Calculated properties

## CsNaMg2P2 (space group P4mm)
BEEF-vdW results
remark: without LO-TO splitting
highest Γ-point phonon frequency: 344 cm⁻¹

## L10 AuCu, uniaxial [100] strain of +2%
DFT-PBEsol results
remark: without LO-TO splitting
highest Γ-point phonon frequency: 203 cm⁻¹

## HfZrSi (space group P6_3/mmc)
BEEF-vdW results
remark: without LO-TO splitting
highest Γ-point phonon frequency: 314 cm⁻¹

## BaPdNiSi (space group R3m)
DFT-PBEsol results
remark: without LO-TO splitting
highest Γ-point phonon frequency: 326 cm⁻¹

## NbZrMo4 (space group F-43m)
MACE-MPA-0 (machine-learned potential) results
remark: without LO-TO splitting
highest Γ-point phonon frequency: 224 cm⁻¹

## Al6Si5 (space group R-3c), -1.6% biaxial strain in the (0001) plane
DFT-HSE06 results
remark: without LO-TO splitting
highest Γ-point phonon frequency: 455 cm⁻¹

## MgSiO3 (space group R3c)
N12 results
remark: without LO-TO splitting
highest Γ-point phonon frequency: 849 cm⁻¹
experiment: MgSiO3 (R-3): highest zone-centre phonon = 802 cm⁻¹ (powder, 293 K, Raman spectroscopy)

## In2SnBi2 (space group C2/m)
DFT-PBEsol results
remark: without LO-TO splitting
highest Γ-point phonon frequency: 111 cm⁻¹

## Y2Ni2Te (space group P-6m2), under biaxial strain of +2% in the (0001) plane
SevenNet-0 (machine-learned potential) results
remark: without LO-TO splitting
highest Γ-point phonon frequency: 156 cm⁻¹

## MoSi2-type Au2Al, uniaxial [110] strain of +0.8%
DFT-PBEsol results
remark: without LO-TO splitting
highest Γ-point phonon frequency: 203 cm⁻¹

## MgAgF4 (space group P2_1/c)
DFT-HSE06 results
remark: without LO-TO splitting
highest Γ-point phonon frequency: 483 cm⁻¹

## Ca2HgNSb (space group P4/mmm)
DFT-HSE06 results
remark: without LO-TO splitting
highest Γ-point phonon frequency: 447 cm⁻¹

## Cu2CdTiS4 (space group I-42m), uniaxial [100] strain of -0.5%
DFT-r2SCAN results
remark: without LO-TO splitting
highest Γ-point phonon frequency: 412 cm⁻¹

## ZrCuSn (space group P6_3mc), under biaxial strain of +1% in the (0001) plane
DFT-r2SCAN results
remark: without LO-TO splitting
highest Γ-point phonon frequency: 202 cm⁻¹

## Ga4BAs5 (space group R3m), uniaxial [11-20] strain of +0.5%
DFT-r2SCAN results
remark: without LO-TO splitting
highest Γ-point phonon frequency: 636 cm⁻¹

## TiVSi (space group P4/nmm)
N12 results
remark: without LO-TO splitting
highest Γ-point phonon frequency: 403 cm⁻¹

## In6As5N (space group P31m), -0.5% biaxial strain in the (10-10) plane
DFT-r2SCAN results
remark: without LO-TO splitting
highest Γ-point phonon frequency: 488 cm⁻¹

## Pt5In (space group P-62m)
HSEsol results
remark: without LO-TO splitting
highest Γ-point phonon frequency: 182 cm⁻¹

## MgInBr2Cl (space group P4/mmm), uniaxial [110] strain of +2%
DFT (LDA) results
remark: without LO-TO splitting
highest Γ-point phonon frequency: 374 cm⁻¹

## LaLuS3 (space group Cmcm)
MACE-MPA-0 (machine-learned potential) results
remark: without LO-TO splitting
highest Γ-point phonon frequency: 342 cm⁻¹

## Ba2C2Te (space group C2/m)
DFT-PBEsol results
remark: without LO-TO splitting
highest Γ-point phonon frequency: 1847 cm⁻¹

## InB4P5 (space group R3m)
PET-OMat-S (machine-learned potential) results
remark: without LO-TO splitting
highest Γ-point phonon frequency: 781 cm⁻¹

## La3H3I2ClBr3 (space group Cm)
rVV10 results
remark: without LO-TO splitting
highest Γ-point phonon frequency: 1029 cm⁻¹

## Be3N2 (space group P6_3/mmc), under biaxial strain of +2.4% in the (0001) plane
DFT-HSE06 results
remark: without LO-TO splitting
highest Γ-point phonon frequency: 1152 cm⁻¹

## pyrite-type PbO2 (space group Pa-3)
PET-MAD-S 1.6+D3(BJ) (machine-learned potential) results
remark: without LO-TO splitting
highest Γ-point phonon frequency: 548 cm⁻¹
experiment: PbO2 (P42/mnm): highest zone-centre phonon = 653 cm⁻¹ (Raman)

## CsZnP (space group P63/mmc)
DFT-PBEsol results
remark: without LO-TO splitting
highest Γ-point phonon frequency: 315 cm⁻¹

## Mg2Zn3S3Te2 (space group R3m), uniaxial [1-100] strain of -1%
DFT-PBEsol results
remark: without LO-TO splitting
highest Γ-point phonon frequency: 359 cm⁻¹

## VNbMoP3 (space group R3)
PET-MAD-S 1.6 (machine-learned potential) results
remark: without LO-TO splitting
highest Γ-point phonon frequency: 392 cm⁻¹

## Si4GeSn3 (space group Cmm2)
GFN1-xTB (tight binding) results
remark: doubtful: this method may have relaxed the cell to another structure than the given one; without LO-TO splitting
highest Γ-point phonon frequency: 457 cm⁻¹

## cubic perovskite SrFeO3
rVV10+U results
remark: without LO-TO splitting
highest Γ-point phonon frequency: 512 cm⁻¹
experiment: highest zone-centre phonon = 559 cm⁻¹ (cubic perovskite, 300 K, far-infrared ellipsometry)

## Pt5Pb3 (space group Cmmm)
DFT-PBEsol results
remark: without LO-TO splitting
highest Γ-point phonon frequency: 149 cm⁻¹

## Ca3MgO4 (space group Cmmm), -0.8% uniaxial strain along [001]
DFT-r2SCAN results
remark: without LO-TO splitting
highest Γ-point phonon frequency: 539 cm⁻¹